Computed values

* Ca2Fe2OS2F2 (I4/mmm, No. 139): vdW-DF-C09 magnetic moment 0.71 Bohr magnetons per atom
* orthorhombic plumbous chloride, -1.6% axial strain in the [100] direction: PBEsol lattice parameter a 7.425 angstrom, b 4.521 angstrom, lattice constant c 9.092 angstrom, ρ 6.052 g/cm3, average nearest-neighbor distance 2.853 angstrom, minimum first-shell distance around Cl 2.833 angstrom [experiment: PbCl2 (Pnma): a = 7.605 Å (compiled crystal data, on the paper's own axes); unstrained PbCl2 (Pnma): density = 5.85 g/cm³ (293 K)]
* α-quartz germanium(IV) oxide (P3_121, No. 152): PBEsol0 theoretical electronic band gap 6.01 eV [experiment: band gap = 6.6 eV (hexagonal, quartz type)]
* Ge7Sn (P3m1, No. 156), +3% biaxial strain parallel to (0001), zero out-of-plane strain: SevenNet-l3i5 (machine-learned potential) lowest optical phonon frequency at Γ (imaginary shown as negative) 40.94 cm^-1
* CoCu (R-3m, No. 166), -0.75% axial strain in the [11-20] direction: MACE-MPA-0 (machine-learned potential) energy difference ΔE with respect to the unstrained lattice 0.465 meV per atom, σ (uniaxial, tension positive) -1.763 GPa
* In2S3 (diindium trisulfide) (P6_1, No. 169): PET-MAD-S 1.6 (machine-learned potential) atomic volume 26.3 Å^3/atom [experiment: In2S3 (R-3c): volume = 21.83 Å³/atom (diffraction)]
* La3ScO6 (R3, No. 146): SevenNet-l3i5 (machine-learned potential) elastic tensor component C44 42.78 GPa, Poisson's ratio from the Hill-averaged bulk and shear moduli 0.322, longitudinal wave speed cL in a polycrystal 5.404 km/s, aggregate shear-wave velocity VS 2.768 km/s, elastic-constant Debye temperature TD 366.4 K
* BiTeI (bismuth tellurium iodide), 2D form, under an in-plane biaxial strain of +1%: r2SCAN lowest optical phonon frequency at Γ (imaginary shown as negative) 58.76 cm^-1
* In3PAs2 (I-4m2, No. 119): SCAN (remark: doubtful: it includes the strain energy of another functional's geometry) formation energy from the elements -0.32 eV per atom
* Sn2Ge2SSe3 (Pm, No. 6), -1.5% isotropic strain within the (001) plane: r²SCAN+rVV10 theoretical minimum vertical band gap 0.819 eV
* Zn2NBr, sheet, on the lattice of Zn2NCl: PBE (remark: doubtful) VBM depth below vacuum 4.05 eV
* BaHfH6 (C2/m): LDA ρ 7.388 g/cm3, average nearest-neighbor distance 2.029 angstrom, lattice parameter a 6.810 angstrom, b 3.353 angstrom, lattice constant c 7.169 angstrom, ∠(a, c) of the conventional cell 117.9 °